r²SCAN+rVV10 run on monoclinic Pd2InF8 in C2/m, no. 12 finished: min. optical phonon freq. at Γ (imag. as negative) = 68.81 cm⁻¹
OFR2 run on tetragonal sodium monoxide (Na2O) in P42/mnm, no. 136 finished: calculated bandgap energy = 1.11 eV
HSE06 run on orthorhombic Hf2CuNi in Amm2, no. 38 finished: N(E) within ~0.2 eV of EF = 0.655 states/eV per atom, ⟨vF⟩ = 2.807 10⁵ m/s
rVV10 run on PtTe in R-3m, +1.6% biaxial strain in the (0001) plane finished: calculated bandgap energy = 0.00 eV [observed: unstrained PtTe (R-3m): band gap 0 eV (a metal, no gap)]
PBEsol run on orthorhombic CsTlInNbTe4 in I222, no. 23 (remark: without LO-TO splitting) finished: top zone-centre optical mode = 269 cm⁻¹
LDA run on rhombohedral Pb4MgS5 in R-3m, no. 166 finished: calculated smallest valence-to-conduction band gap at the same k-point = 0.438 eV
r2SCAN run on tetragonal Pb4CdS3Se2 in I4mm, no. 107, (110) biaxial strain, ε = +2.25% finished: cell volume per atom = 27.8 Å³ per atom
r2SCAN run on tetragonal Li2RbPS4 in I-42m, no. 121 finished: cell volume per atom = 22.6 Å³ per atom
r2SCAN run on orthorhombic Sr2ZnSbBi in Cmc21, no. 36 finished: ρ = 5.742 g/cm3, average distance from each atom to its closest neighbor = 3.036 Å, a-axis length = 4.728 Å, cell parameter along the b axis = 17.85 Å, unit cell dimension c = 7.833 Å, mean nearest-neighbour distance of Sb = 2.858 Å
HSE06 run on monoclinic Si3C2 in Cm, no. 8, +1.6% (001) biaxial strain, out-of-plane dimension fixed finished: N(E) within ~0.2 eV of EF = 0.110 states/eV per atom, strain energy = 7.175 meV atom⁻¹, average in-plane stress (σxx + σyy)/2 (tensile > 0) = 5.916 GPa
rVV10 run on Ge2InSbSe5 in R3m, on the lattice of Ge2BiSbSe5 finished: N(E) within ~0.2 eV of EF = 0.144 states/eV per atom
r2SCAN run on rhombohedral RbLi2Bi in R-3m, no. 166 finished: harmonic average of the effective mass of holes over crystal directions = 0.240 mₑ